rhombohedral NaNbO₃ (space group R3c, rhombohedral) by r2SCAN meta-GGA → theoretical band-gap energy 3.23 eV; vs experimental value: NaNbO3 (Pbcm): band gap = 3.4 eV (photoconductivity)
MnBr₂ (space group C2/m, monoclinic), at 4.5 GPa by WC → theoretical band-gap energy 1.24 eV; vs experimental value: MnBr2 (P-3m1): band gap = 5.1 eV (film, 2 layers, 1.7 K, scanning tunnelling spectroscopy)
wurtzite ZnS (space group P63mc), started as wurtzite by HSE06@PBE → theoretical band-gap energy 3.21 eV; vs experimental value: band gap = 3.91 eV (2H, 2 K, gap at Gamma)
antiperovskite Cu₃PdN by WC → theoretical band-gap energy 0.00 eV
CoAl3 (space group P4/mmm), +2.4% uniaxial strain along [100] by RPBE → theoretical band-gap energy 0.00 eV
beta-quartz SiO₂ by PBE0@PBE → theoretical band-gap energy 8.14 eV; vs experimental value: SiO2 (phase not stated): band gap = 9.0 eV (300 K)
LiNiO₂ (space group Fddd, orthorhombic) by DFT-LDA → theoretical band-gap energy 0.00 eV; vs experimental value: LiNiO2 (R-3m): band gap = 0.4 eV (powder)
K₃Sb (space group P6₃/mmc, hexagonal), at 4.5 GPa by HSE06 hybrid DFT → theoretical band-gap energy 1.38 eV; vs experimental value: K3Sb (hexagonal, Na3As type, P63/mmc): band gap = 1.1 eV (n-type)
CaZn₃O₄ (space group P3m1, trigonal) by HSE06@PBE → theoretical band-gap energy 2.84 eV
CsAuTe (space group Pmma, orthorhombic), -3.6% biaxial strain in the (001) plane by GW (G0W0 from LDA) → theoretical band-gap energy 1.41 eV
Pb₄SSeTe₂ (space group Pmm2, orthorhombic), -0.8% biaxial strain in the (001) plane by DFT (PBE) → theoretical band-gap energy 0.42 eV
HfSe2 (space group Pca21) by DFT-LDA → theoretical band-gap energy 0.64 eV; vs experimental value: HfSe2 (P-3m1): band gap = 1.1 eV
SnGe3Se2Te2 (space group C2/m) by PW91 (remark: doubtful: so small a gap may close between the k-points) → theoretical band-gap energy 0.02 eV
Y2PCl3 (space group P4/mmm), -3% biaxial strain in the (100) plane by r2SCAN meta-GGA → theoretical band-gap energy 0.00 eV
BaAg₂O₂ (space group I4₁/amd, tetragonal), -0.5% biaxial strain in the (110) plane by PW91 → theoretical band-gap energy 1.72 eV
NaMn₂InS₄ (space group I-42m, tetragonal) by optB88-vdW → theoretical band-gap energy 1.40 eV
TiOF (space group R-3m), +0.5% biaxial strain in the (0001) plane by DFT (PBEsol) → theoretical band-gap energy 0.00 eV
Mn₂Ni₄AuSi (space group R-3m, rhombohedral) by DFT (PBEsol) → theoretical band-gap energy 0.00 eV
Ta₂O₅ (space group Pmmn, orthorhombic) by DFT (PBE) → theoretical band-gap energy 2.42 eV; vs experimental value: Ta2O5 (Amm2): band gap = 4.0 eV (powder, diffuse reflectance)
CaMgTe₂ (space group P3m1, trigonal), +1.2% biaxial strain in the (0001) plane by PBE0@PBE → theoretical band-gap energy 3.67 eV
PbSrZr₂O₆ (space group Fm-3m, cubic) by DFT (PBEsol) → theoretical band-gap energy 3.02 eV
NbMoCo₄ (space group F-43m, cubic) by MS2 → theoretical band-gap energy 0.00 eV
Mo₄SSe₆Te (space group Pm, monoclinic), +3% uniaxial strain along [010] by HSE06@PBE → theoretical band-gap energy 1.02 eV
α-NaOH (space group Cmcm), -3% uniaxial strain along [010] by HSE06@PBE → theoretical band-gap energy 4.67 eV
ZrPtS₂Se₂ (space group P3m1, trigonal) by optB88-vdW → theoretical band-gap energy 0.19 eV
MgHfO3 (space group P4mm), on the lattice of MgTiO3 by SCAN → theoretical band-gap energy 2.72 eV
rock-salt SrTe (space group Fm-3m, cubic) by LAK → theoretical band-gap energy 2.33 eV; vs experimental value: smallest direct gap = 3.6 eV (optical spectroscopy)
LaYGa₂O₆ (space group P4/mmm, tetragonal) by GW (G0W0 from PBE) → theoretical band-gap energy 4.34 eV
Sn₂AsI (space group R-3m, rhombohedral), at 6 GPa by TPSS → theoretical band-gap energy 0.00 eV
rutile MgF2 (space group P42/mnm) by GW (G0W0 from PBE) → theoretical band-gap energy 11.40 eV; vs experimental value: optical gap = 11.8 eV (single crystal, approximate one-photon absorption edge)
wurtzite AlAs (space group P63mc) by revPBE+D3(BJ) → theoretical band-gap energy 1.70 eV; vs experimental value: AlAs (cubic, F-43m): band gap = 2.16 eV (indirect)
HfGeSi₄N₈ (space group I-4, tetragonal), +1.5% uniaxial strain along [001] by HSE06@PBE → theoretical band-gap energy 3.92 eV